Task: estimate the HSE06, corrected for spin-orbit coupling result for ThOTe (thorium oxytelluride) (P4/nmm) (remark: it relaxed far from the starting structure).
Answer: calculated band gap 1.05 eV
In the lab, ThOTe (P4/nmm) shows an optical gap of 1.45 eV (at an unstated temperature, by optical absorption, on a single crystal).

Task: estimate the HSEsol result for zinc blende gallium nitride (F-43m).
Answer: volume 11.1 Å³ per atom
In experiments on GaN (P63mc), the volume is 11.52 Å³/atom (diffraction).

Q: What does HSE06 give for rock salt cesium hydride (Fm-3m)?
A: The lattice constant a is 6.401 Å.
In experiments on it, a = 6.38 Å (NaCl type (B1)).

Q: What does G₀W₀@PBE give for O6RbTe2Y (Pnma) (based on the r2SCAN crystal structure)?
A: The calculated band gap is 5.13 eV.

Task: estimate the PBEsol result for α-potassium bifluoride (I4/mcm).
Answer: lattice constant c 6.757 Å
In experiments on it, a = 5.68, c = 6.82 Å (F5_2 type).

Task: estimate the BLYP result for xenotime ytterbium phosphate.
Answer: spin moment of Yb 0.79 μB

Task: estimate the B3LYP result for gamma-cesium lead iodide.
Answer: formation energy -1.20 eV per atom
Measurements on it find a formation enthalpy of -538.9 kJ/mol (solution calorimetry in DMSO).

Q: What does vdW-DF3-opt2 give for altaite (lead telluride)?
A: The formation energy is -0.39 eV per atom.
When PbTe (Fm-3m) is measured, the formation enthalpy is -70.3 kJ/mol.

Task: estimate the RPBE result for spinel zinc gallate (Fd-3m).
Answer: volume 11.1 Å³ per atom

Q: What does PBEsol give for full-Heusler HfRu2Sn?
A: The volume is 16.2 Å³ per atom.

Task: estimate the r2SCANh result for Ir3La (R-3m).
Answer: formation energy -0.61 eV per atom

Q: What does HSE06 with spin-orbit coupling give for BaI4O12Pd (P1) (based on the r2SCAN crystal structure)?
A: The calculated least direct gap is 3.82 eV.
When BaI4O12Pd (P1) is measured, the band gap is 1.97 eV (UV-vis diffuse reflectance).

Q: What does r2SCAN-L give for hexagonal copper(II) sulfide?
A: The formation energy is -0.26 eV per atom.
When CuS (P63/mmc) is measured, the formation enthalpy is -53.1 kJ/mol (298 K).

Q: What does r2SCAN+rVV10 give for S4Sc2Zn (Fd-3m)?
A: The cohesive energy is 5.06 eV per atom.

Task: estimate the r2SCAN result for NdGaO3 (neodymium gallate) (Pnma).
Answer: transverse speed of sound 3.45 km/s and Debye temperature 504 K
In experiments on it, the Debye temperature is 514.2 K (77 K, from elastic constants, ultrasonic elastic constants).

Task: estimate the r2SCAN0 result for A-type praseodymium(III) oxide (remark: 4f levels left out).
Answer: calculated least direct gap 6.56 eV